compound & symmetry & system & method & remark & result & experiment \\
\hline
C14 ZrMn2 & P63/mmc & - & LDA & - & density of electronic states g(E) within roughly 0.4 eV on either side of the Fermi level 1.359 states/eV per atom; highest spin moment of any atom 0.000 μ_B & - \\
CaCdZnS$_{3}$ & #156 & (0001) plane strained biaxially by +1% & vdW-DF-C09 & - & theoretical E$_{g}$^dir 1.627 eV & - \\
CuAu-ordered Ga$_{0.5}$In$_{0.5}$Sb & - & - & MACE-MPA-0 (machine-learned potential) & - & V/N 32.9 Å³ per atom & - \\
Na$_{4}$Ti$_{3}$V$_{2}$O$_{12}$ & #147 & - & PBE+U & - & V/N 11.4 Å³ per atom & - \\
Mn3Ga & Pm-3n & - & PBE & - & theoretical band gap 0.00 eV & Mn3Ga (tetragonal DO22, I4/mmm): band gap 0 eV (a metal, no gap) \\
half-Heusler TiCoSb & #216 & (111) in-plane biaxial strain of -3%, no out-of-plane cell relaxation & GW (G0W0@PBEsol) & - & theoretical E$_{g}$^dir 2.241 eV & - \\
calcite-type FeBO3 & R-3c & spins alternating (0001) planes & r2SCAN & - & theoretical E$_{g}$^dir 1.674 eV & - \\
HfZr6TiN8 & P2/m & -3% uniaxial strain along [010] & r2SCAN & - & density of electronic states g(E) within roughly 0.4 eV on either side of the Fermi level 0.314 states/eV per atom; strain energy per atom 13.29 meV per atom; uniaxial stress (tension positive) -12.14 GPa & - \\
ordered Cd$_{0.375}$Zn$_{0.625}$ & #25 & P = 6 GPa & PBEsol & - & V/N 15.6 Å³ per atom & - \\
Ag$_{3}$AsSe$_{3}$ & #161 & - & SCAN & - & E$_{f}$ -0.11 eV per atom & formation enthalpy -102 kJ/mol (at 298 K, by electromotive force measurements) \\
Ta$_{3}$Nb$_{3}$C$_{2}$N$_{4}$ & #8 & P = 7.5 GPa & PBEsol & - & maximum distance from Nb to its first-shell neighbors 2.215 angstrom; volume change -2.072 % & - \\
3R-MoSSe & R3m & +1% uniaxial strain along [11-20] & rev-vdW-DF2 & - & V/N 19.5 Å³ per atom & - \\
Ti$_{2}$HfCN$_{2}$ & #44 & - & PBE & - & V/N 10.7 Å³ per atom & - \\
rock-salt AgBr & #225 & (111) plane strained biaxially by +0.5% & r2SCAN & without LO-TO splitting & highest Γ-point phonon frequency 83 1/cm & unstrained AgBr (Fm-3m): highest zone-centre phonon 79 cm⁻¹ (290 K, far-infrared reflection) \\
ordered PbSe$_{0.5}$Te$_{0.5}$ & #26 & (100) plane strained biaxially by +3% & PBEsol & - & V/N 32.5 Å³ per atom & - \\
beta-GaS & P63/mmc & +4.5% biaxial strain in the (0001) plane & PBE+D3 & - & V/N 23.5 Å³ per atom & unstrained GaS (P63/mmc): volume 21.57 Å³/atom (diffraction) \\